First-principles data

alpha-titanium in No. 194, +2.4% biaxial strain in the (0001) plane by r2SCAN → density of states within about 0.2 eV of the Fermi level 0.848 states/eV per atom, mean Fermi velocity 3.356 10⁵ m/s
tetragonal AlGa₂ScN₄ in No. 111, at 16 GPa by PBEsol (remark: without LO-TO splitting) → highest zone-center phonon frequency 749 cm⁻¹
monoclinic CaBaSb₄ in No. 6, -1% biaxial strain in the (100) plane by PW91 → density of states within about 0.2 eV of the Fermi level 0.250 states/eV per atom
trigonal Cd₂BaP₂ in No. 164, -0.5% biaxial strain in the (11-20) plane by r2SCAN → hole mass (harmonic mean over directions) 0.194 m_e
tetragonal TiZr₂HfO₈ in No. 115, at 16 GPa by HSE06 → calculated band gap 3.9 eV
orthorhombic TiZr₂HfN₄ in No. 25 by r2SCAN → lattice constant a 3.120 Å, lattice constant b 5.384 Å, lattice constant c 5.397 Å, density 8.514 g/cm³, mean distance to the nearest neighbour 2.223 Å, shortest distance from N to its first shell of neighbours 2.200 Å
orthorhombic Sn₄S₃Se in No. 65, +2.25% biaxial strain in the (001) plane by PBE → calculated band gap 0.0 eV [measured: SnS0.75Se0.25 (alloy, orthorhombic, Pnma): smallest direct gap 1.2 eV (film, UV-Vis transmission)]
monoclinic LaAu₃GeAl in No. 10 by RPBE → formation energy -0.5 eV per atom
tetragonal trilithium arsenate (Li₃AsO₄) in No. 139 by SevenNet-0 (machine-learned potential) → bulk modulus 90 GPa
orthorhombic GeSiO₄ in No. 65, -2% biaxial strain in the (001) plane by PBEsol → lattice constant a 5.962 Å, lattice constant b 6.018 Å, lattice constant c 2.830 Å, density 5.387 g/cm³, mean distance to the nearest neighbour 1.796 Å, shortest distance from O to its first shell of neighbours 1.764 Å
monoclinic scandium aluminate (ScAlO₃) in No. 12, +1.5% biaxial strain in the (001) plane by PBEsol → calculated band gap 4.1 eV
rock-salt tin monotelluride by r2SCAN → bulk modulus 45 GPa [measured: bulk modulus 44.7 GPa (cubic, single crystal, 150 K, from single-crystal elastic constants)]
orthorhombic NbZrHf₂O₈ in No. 25, +1% uniaxial strain along [100] by PBEsol → longest distance from Zr to its first shell of neighbours 2.079 Å, mean transverse strain -0.319 %
orthorhombic AuCsSe in No. 63 by PBEsol (remark: without LO-TO splitting) → highest zone-center phonon frequency 234 cm⁻¹
trigonal ZnMgO₂ in No. 156, +3% uniaxial strain along [0001] by PET-MAD-S 1.6 (machine-learned potential) → volume 12 Å³ per atom
orthorhombic Si₅C₇ in No. 38, at 0.5 GPa by r²SCAN+rVV10 → volume 13 Å³ per atom
CdZnSeTe in R3m, -2.4% biaxial strain in the (10-10) plane by PBE → energy relative to the unstrained cell 7.690 meV/atom, mean in-plane stress, positive in tension -1.844 GPa
calcite calcium carbonate in No. 167, +0.8% biaxial strain in the (0001) plane by r²SCAN+D4 → hole mass (harmonic mean over directions) 2.691 m_e, energy relative to the unstrained cell 0.583 meV/atom, mean in-plane stress, positive in tension 1.096 GPa
γ-silicon nitride, -0.75% biaxial strain in the (001) plane by r2SCAN → mean electron effective mass 0.38 electron masses [measured: Si3N4 (amorphous): electron mass 0.5 m_e (film, approximate value)]
trigonal PtKS₆I in No. 149 by PBEsol → volume 27 Å³ per atom
tetragonal GeBiSbS₄ in No. 119 by PET-MAD-S 1.6 (machine-learned potential) (remark: without LO-TO splitting) → highest zone-center phonon frequency 224 cm⁻¹
monoclinic MnNi₃La₈O₁₇ in No. 5 by PBE+U → largest spin moment on one atom 3.240 μB
monoclinic zirconium(IV) chloride (ZrCl₄) in No. 13, +1.5% biaxial strain in the (010) plane by PBE+D3(BJ) (remark: without LO-TO splitting) → highest zone-center phonon frequency 394 cm⁻¹
rhombohedral yttrium orthoaluminate (YAlO₃) in No. 167 by r2SCAN → lowest optical phonon at the zone centre (negative if imaginary) 32.22 cm⁻¹
trigonal Al₃As₂Sb in No. 156 by MACE-MPA-0 (machine-learned potential) → shear modulus (Hill average) 29.27 GPa, Young's modulus (Hill average) 76.67 GPa, elastic constant C11 111.2 GPa, elastic constant C12 45.44 GPa, elastic constant C13 41.94 GPa, elastic constant C33 123.8 GPa
B2 MgRh by vdW-DF-C09 → calculated band gap 0.0 eV
orthorhombic silicon dioxide (SiO₂) in No. 46 by PET-MAD-S 1.6+D3(BJ) (machine-learned potential) → volume 17 Å³ per atom [measured: SiO2 (P3121): volume 12.58 Å³/atom (diffraction)]
rhombohedral In₂PSb in No. 160, +0.8% biaxial strain in the (11-20) plane by PBEsol → strain normal to the (11-20) plane -0.593 %
monoclinic InScSi₂O₇ in No. 5, +1% biaxial strain in the (010) plane by PBEsol → volume 12 Å³ per atom
ZrMoP2 in Imm2, +1.5% uniaxial strain along [001], other dimensions held by PBEsol → density of states within about 0.2 eV of the Fermi level 0.295 states/eV per atom, energy relative to the unstrained cell 2.659 meV/atom, uniaxial stress, positive in tension 3.767 GPa
gallium antimonide (GaSb), -1.6% uniaxial strain along [001] by PBEsol (remark: without LO-TO splitting) → highest zone-center phonon frequency 225 cm⁻¹ [measured: GaSb (F-43m): highest zone-centre phonon 226 cm⁻¹ (by Raman scattering, on a bulk sample)]
orthorhombic MgCdSSe in No. 25 by PET-OMat-S (machine-learned potential) → volume 26 Å³ per atom